Within r2SCAN, AlCu4F15K4 [P-1] is found to have a volume of 13.1 Å³/atom. Within r2SCAN, NdHg [Pm-3m] is found to have a volume of 27.7 Å³/atom. When it is measured, the volume is 26.98 Å³/atom (diffraction). Cl6GaRb2Sc [I4/m] was studied in r²SCAN+rVV10, where its density equals 2.86 g/cm³ and its cohesive energy equals 3.80 eV/atom. MgP2Zn2 [P-3m1] was studied in r2SCAN, where its volume equals 17.3 Å³/atom. Within r²SCANh, ordered MgSn0.5Si0.5P2 [I-4] is found to have an energy of formation of -0.48 eV/atom. Within PBE, FeSi-type rhenium monosilicide is found to have an energy of formation of -0.28 eV/atom. As measured, it has a formation enthalpy of -10.2 kcal/mol (cubic). KMnO2 [Pmc21] (double counting: following, kelvin: 600) was studied in PBEsol+DMFT at 600 K, paramagnetic, where its paramagnet's gap by DMFT equals 2.4 eV, its paramagnet's largest lasting local moment along one axis by DMFT equals 3.9 μB and its largest instantaneous local moment along one axis by DMFT equals 4.00 μB. cristobalite-type boron phosphate [I-4] was studied in r2SCAN, where its volume equals 10.5 Å³/atom. Experimentally, it has a volume of 10.38 Å³/atom (diffraction). Within r²SCAN+rVV10, Mn2S3Zn [Cm] is found to have a volume of 19.7 Å³/atom. Within r2SCAN, barium zirconium silicate (BaZrSi3O9) [P-6c2] is found to have a density of 3.78 g/cm³, an energy above competing phases of -10 meV/atom and a cohesive energy of 6.67 eV/atom. As measured, BaZrSi3O9 (P-6c2) has a density of 3.85 g/cm³ (bazirite, synthetic). Within r2SCAN, ordered K0.5Na0.5BeF3 [C2/c] is found to have a volume of 12.2 Å³/atom. Within PBEsol+DMFT at 600 K, manganese metagermanate (MnGeO3) [P21/c] (double counting: following, kelvin: 600) is found to have a magnetic ions' share of the states at the poorer edge of the gap by DMFT, taken as 0 if there is no gap or a wide band sets it of 0.0 %. AsHgO3 [P-31m] was studied in r²SCAN+D4, where its net moment equals 0.00 μB/atom. Ag3F8 [P21/c] was studied in a test of r²SCAN's magnetic order (no splitting calculated), where its mean altermagnetic splitting in HSE06 equals 0.000 eV. MnBr2 [P-3m1] was studied in r2SCAN, where its volume equals 28.1 Å³/atom. WF3 [Pm-3m] was studied in r²SCAN+U, where its lead of parallel spins over the best other order equals -110 meV per magnetic atom.